Computed values

At the hybrid DFT (HSE06) level, orthorhombic Sn$_{4}$Pt$_{3}$PdS$_{4}$ (space group No. 29) shows a calculated least direct gap of 0.93 eV and a calculated band gap with spin-orbit coupling of 0.84 eV.

At the DFT (r2SCAN) level, the (121) face of tetragonal ordered Sn$_{0.1}$Ge$_{0.4}$Si$_{0.5}$ (space group No. 82) (remark: may be polar) shows a surface energy of 1.30 J/m².

In the lab, SrTaO2N (alloy, I4/mcm) shows a band gap of 2.11 eV. In the lab, SrTaO2N (tetragonal perovskite, I4/mcm) shows a band gap of 2.1 eV (powder, diffuse reflectance). According to HSE06+D3, orthorhombic strontium tantalum oxynitride (SrTaO$_{2}$N) (space group No. 19) has a calculated least direct gap of 2.11 eV, a calculated band gap with spin-orbit coupling of 2.04 eV, a density of 8.20 g/cm³ and an energy above competing phases of -34 meV/atom.

According to hybrid DFT (HSE06), hexagonal indium borate (InBO$_{3}$) (space group No. 182) has a formation energy of -2.09 eV per atom.

At the r2SCAN+U level, the (001) face of tetragonal Ni$_{6}$PbO$_{7}$ (space group No. 129) shows a surface energy of 0.09 J/m².

According to PBEsol ΔSCF, scaled to measurement, triclinic La$_{4}$K$_{5}$HO$_{8}$ (space group No. 2) (site: La1) has an estimated energy of Ce³⁺'s lowest 4f-5d absorption of 1.60 eV.

At the r2SCAN+rVV10 level, monoclinic ScBiNa$_{2}$Te$_{4}$ (space group No. 10) shows a magnetic moment of 0.00 μB per atom.

Experimentally, Mg2BaSi2O7 (C2/c) has a volume of 13.19 Å³/atom (diffraction). At the DFT (r2SCAN) level, monoclinic Mg$_{2}$BaSi$_{2}$O$_{7}$ (space group No. 15) shows a volume of 13.2 Å³ per atom.

According to DFT (r2SCAN), hexagonal La$_{2}$Ba$_{3}$Sb$_{3}$ (space group No. 193) has a bulk modulus of 35 GPa.

According to DFT (r2SCAN), cubic Ba$_{3}$PON$_{3}$ (space group No. 198) has a calculated band gap of 2.80 eV.

According to the study of doping limits (r2SCAN, against HSE06's band edges), wurtz-stannite GaCd$_{2}$AgS$_{4}$ has a n-type doping limit below the conduction-band bottom of 0.25 eV and a p-type doping limit above the valence-band top of 0.70 eV.

According to DFT (r2SCAN), orthorhombic Cu$_{7}$Se$_{4}$ (space group No. 62) has a bulk modulus of 78 GPa.

According to DFT (r2SCAN), the (01$\bar{1}$5) face of rhombohedral sodium niobate (space group No. 161) has a surface energy of 1.03 J/m².

At the DFT (r2SCAN) level, the (116) surface of Ba2Sc3Sn2O2 (space group I4/mmm) shows a surface energy of 0.76 J/m².

At the DFT (r2SCAN) level, double perovskite UZnSr$_{2}$O$_{6}$ shows a shear modulus of 46 GPa and a Young's modulus of 122 GPa.

According to r2SCAN+rVV10, the (010) face of orthorhombic ZnGdCsSe$_{3}$ (space group No. 63) has a surface energy of 0.37 J/m².

At the DFT (r2SCAN) level, the (100) face of orthorhombic InCuNd$_{2}$S$_{5}$ (space group No. 62) (remark: may be polar) shows a surface energy of 0.86 J/m².

According to r2SCAN+U, monoclinic Co$_{8}$IO$_{31}$S$_{7}$F (space group No. 6) has a largest atomic moment of 2.61 μB, a magnetisation of 0.00 T and a lead of parallel spins over the best other order of -5.5 meV per magnetic atom.

At the r2SCAN+rVV10 level, monoclinic Mg$_{5}$Ca$_{3}$F$_{16}$ (space group No. 15) shows a shear modulus of 48 GPa and a Young's modulus of 124 GPa.

According to DFT (r2SCAN), pyrochlore Rh$_{2}$Tl$_{2}$O$_{7}$ has a shear modulus of 78 GPa and a Young's modulus of 206 GPa.

At the r2SCAN+rVV10 level, the (02-21) surface of Tl8TiO6 (space group R-3) (remark: perhaps lowered by a distortion) shows a surface energy of 0.33 J/m².

According to DFT (r2SCAN), hexagonal GaHf$_{2}$N (space group No. 194) has a bulk modulus of 172 GPa.

According to DFT (r2SCAN), He at an interstitial site in triclinic Al$_{17}$O$_{21}$N$_{3}$ (space group No. 1) has a binding energy of one added He atom of -1.26 eV, a volume that one added He atom takes up of 3.5 Å³ and a change of the cell's net moment with one He atom added of 0.00 μB.

According to hybrid DFT (HSE06), Al$_{2}$Cd$_{3}$Ge$_{3}$O$_{12}$ garnet has a calculated band gap of 4.17 eV.

At the DFT (r2SCAN) level, triclinic Ni$_{7}$Hf$_{3}$ (space group No. 2) shows a volume of 13.3 Å³ per atom.

In the lab, Ga1.5Al0.5O3 (alloy, monoclinic beta, C2/m) shows a band gap of 5.15 eV (film, XPS energy loss onset). According to hybrid DFT (HSE06), monoclinic ordered Ga$_{1.5}$Al$_{0.5}$O$_{3}$ (space group No. 8) has a calculated least direct gap of 4.65 eV.

According to r2SCAN+rVV10, the (221) face of tetragonal AlZnPt$_{2}$ (space group No. 123) has a work function of 4.55 eV.

According to r2SCAN+rVV10, trigonal ZnLu$_{2}$Se$_{4}$ (space group No. 164) has a bulk modulus of 63 GPa.

At the r2SCAN+rVV10 level, the (001) face of monoclinic Cu$_{2}$Sc$_{6}$O (space group No. 14) shows a surface energy of 1.78 J/m².

According to DFT (r2SCAN), tetragonal AlGa$_{2}$Hf (space group No. 119) has a volume of 16.8 Å³ per atom.

At the DFT (r2SCAN) level, hexagonal Cd$_{3}$Zr$_{8}$Mg$_{2}$Na$_{3}$N$_{4}$ (space group No. 187) shows a mean surface energy of the equilibrium shape of 0.67 J/m², a share of the equilibrium shape on its main form of face of 63 %, a flatness of the equilibrium shape of 3.25, an elongation of the equilibrium shape of 1, a sphericity of the equilibrium shape of 0.71 and a formation energy of a 5 nm particle of -0.682 eV per atom.

According to r2SCANh, monoclinic PbCd$_{15}$Ge$_{8}$Si$_{8}$P$_{32}$ (space group No. 3) (remark: with spin-orbit coupling) has an energy above competing phases of 21 meV/atom.